Simulation summary

Formula	Symmetry	Case	Functional	Remark	Result	experimental value
Cs2AgRhF6	#225	-	SevenNet-l3i5 (machine-learned potential)	-	longitudinal acoustic velocity (polycrystalline average) 3.024 km/s; shear sound speed (polycrystalline) 1.188 km/s; θ_D from elastic constants 152.0 K	-
BaAg3Sn	#107	Zn_Ag center (5-fold site), 1 out of 15	r2SCAN	-	substitution energy -0.2 eV	-
Sc3Pt2In	#123	(101) facet, film thickness 6.3 Å	PBEsol	-	work function 3.9 eV	-
Cd7Se6Te	#160	Ag_Cd center (site 5 of 7), 1 out of 21	BEEF-vdW	doubtful: it includes the strain energy of another functional's geometry	substitution energy 1.7 eV	-
ordered In0.5Ga0.5As	#146	V_As^0 center (site 1 of 4), 32-site supercell	MS1	doubtful: the moment doesn't fit the electron count, so bands are partly filled on this k-mesh	M_tot per cell 0.555 Bohr magnetons; maximum local spin moment 0.035 Bohr magnetons	-
GeSc2Te4	#119	(100) facet, film thickness 8.7 Å	LDA	-	CBM depth below vacuum 4.5 eV	-
CaV2Ga4	#139	(101) facet, film thickness 4.0 Å	r2SCAN+SOC	-	DOS near E_F (about ±0.2 eV) 0.875 states/eV per atom	-
Ti5B6	#65	Hf_Ti center (site 3 of 3), 1 out of 20	r2SCAN	-	a 3.045 Å; b lattice parameter 22.31 Å; c lattice constant 3.277 Å; average distance from the dopant site to its 7 nearest neighbors 2.430 Å; per-atom volume change ΔV/V_0 1.139 %	-
TaNb2Mo3	#38	(010) facet, film thickness 4.8 Å	r2SCAN	-	average nearest-neighbor distance 2.560 Å; film thickness t from the outermost nuclear positions 3.142 Å; minimum interatomic distance 2.496 Å	-
MgAg5	#38	-	PBEsol	-	computed band gap 0.0 eV	-
Pt4B	R-3m	(0001) surface, 10.5 Å film	MACE-MPA-0 (machine-learned potential)	-	surface formation energy 1.2 J m⁻²	-
Ti2NbGe6	-	film with its surfaces parallel to the (001) planes, ~14 Å thick ({0001} of the parent hexagonal lattice)	HSE06	-	DOS near E_F (about ±0.2 eV) 0.503 states/eV per atom	-
Zr4TiNbN6	P3m1	neutral Ti vacancy, 48-atom cell	r2SCAN	-	DOS near E_F (about ±0.4 eV) 0.322 states/eV per atom	-
ScSbSe2Te	#1	Br_Te center (next to 2 Sb and 1 Sc), 1 out of 6	r2SCAN+D3(BJ)-ATM	-	substitution energy 0.1 eV	-
Pb2STe	R3m	(11-20) surface, 8.5 Å film	HSE06	-	ionization potential 5.1 eV	-
VW5Mo6	Immm	Pb substituting for Mo (next to 2 V and 6 W), 1 in 12	r2SCAN+SOC	doubtful: it includes the strain energy of another functional's geometry	substitution energy 3.1 eV	-
CaPb2Te3	#71	(010) facet, film thickness 12.8 Å	SevenNet-0 (machine-learned potential)	-	surface formation energy 0.2 J m⁻²	-
BaPbHgO2Br2	#8	Li_Hg center, 1 out of 4	PBEsol+U	-	computed largest eigenvalue gap in the neighborhood of the Fermi level 2.633 eV; computed electronic gap between occupied and empty levels 0.000 eV	-
H3CdSI3	#1	-	r2SCAN+D3(BJ)	-	average volume per atom 29 Å³ per atom	-
Sb2SeTe2	#2	freestanding sheet, N = 2 layers	MACE-MPA-0+D3(BJ) (machine-learned potential)	doubtful	cleavage energy E_cl 0.5 J m⁻²	-
CrN	I4/mmm	-	rVV10	-	DOS near E_F (about ±0.4 eV) 0.456 states/eV per atom; maximum local spin moment 2.295 Bohr magnetons	CrN (orthorhombic antiferromagnetic, Pnma): ordered moment = 2.36 μB (for Cr, neutron diffraction)
TaZn3	#194	(0001) facet, film thickness 6.7 Å	LDA	-	work function 4.6 eV	-
TiNb4TaC6	#1	V_Nb^0 center (site 4 of 4), vs. pure elements, 36 atoms/cell	BEEF-vdW	doubtful: it includes the strain energy of another functional's geometry	E_f 4.8 eV	-
Rb2LiRhBr6	#164	-	SevenNet-l3i5+D3(BJ) (machine-learned potential)	-	average volume per atom 29 Å³ per atom	-
Ba2MgS2I2	#139	-	vdW-DF3-opt1	-	computed lowest direct band-gap energy E_dir 2.622 eV	-
Ti2RuAu	#123	(110) facet, film thickness 8.6 Å	HSE06	doubtful: it includes the strain energy of another functional's geometry	surface formation energy 1.8 J m⁻²	-
Sn2Ge5Si	Pm	neutral Ge vacancy (site 5 of 5), 32-atom cell, from the pure elements	r2SCAN	-	E_f 2.4 eV	-
NbW4Mo	#156	(11-20) facet, film thickness 9.0 Å	HSE06	-	computed band gap 0.0 eV	-
Mg6Pt2Ag	P-3m1	(10-11) surface, 14.4 Å film	HSE06	-	computed band gap 0.0 eV	-
Zn3Se2Te	#156	Te_i^0 center, vs. pure elements, 48 atoms/cell	r2SCAN	-	E_f 3.4 eV	-
Hf3ZrBi2As2	#156	P_As center (next to 6 Hf), 1 out of 8	HSE06	-	DOS near E_F (about ±0.4 eV) 0.234 states/eV per atom	-
thortveitite-type scandium digermanate	-	Pd_Ge center, 1 out of 6	r2SCAN+D3(BJ)-ATM	doubtful	computed largest eigenvalue gap in the neighborhood of the Fermi level 2.025 eV	-